Computed values

Within r2SCAN, CrMnO4 (space group Cmmm) is found to have a net spin moment of 0.17 μ_B/atom. In the lab, Mn0.5Cr0.5O2 (alloy, orthorhombically distorted rutile, CaCl2 type, Pnnm) shows a saturation moment per atom of 0.107 μB. CrVO4-type PVO4 (space group No. 63) (-3.6% strain along [100], no Poisson relaxation) was studied in PBE (remark: not the ground state), where its net spin moment equals 0.33 μ_B/atom. GdFe4Al8 (space group I4/mmm) (-2.4% biaxial strain in the (001) plane) was studied in PBEsol, where its net spin moment equals 0.90 μ_B/atom. C1 Cd2 Mn6 N1 (space group No. 123) was studied in LDA, where its net spin moment equals 1.54 μ_B/atom. tetragonal SRO (space group No. 140) (+2% (001) biaxial strain, out-of-plane dimension fixed) was studied in PBE, where its net spin moment equals 0.39 μ_B/atom. As measured, unstrained SrRuO3 (orthorhombic distorted perovskite (GdFeO3 type), Pnma) has a saturation moment per atom of 0.28 μB (high-field magnetization). Within r2SCAN, Mo1 O8 V3 (space group No. 12) (+1.5% (001) biaxial strain, out-of-plane dimension fixed) is found to have a net spin moment of 0.42 μ_B/atom. Cl1 I1 Ni1 (space group No. 160) (at p = 2 GPa) was studied in PBE+D3(BJ), where its net spin moment equals 0.65 μ_B/atom. Fe2 O1 S2 Sr1 (space group No. 59) was studied in SCAN, where its net spin moment equals 1.33 μ_B/atom. Within LDA, Al1 Co1 Cu1 Ru1 (space group No. 119) is found to have a net spin moment of 0.33 μ_B/atom. Within WC, CsCl-type CoFe is found to have a net spin moment of 2.26 μ_B/atom. Experiment gives it a saturation moment per atom of 2.35 μB (CsCl type (B2), atomically ordered). Ca1 Co2 La1 O6 (space group No. 225) was studied in PBEsol, where its net spin moment equals 0.39 μ_B/atom. beta-chromic phosphate (space group No. 63) (-1.5% biaxial strain parallel to (001)) was studied in rSCAN (remark: not the ground state), where its net spin moment equals 0.50 μ_B/atom.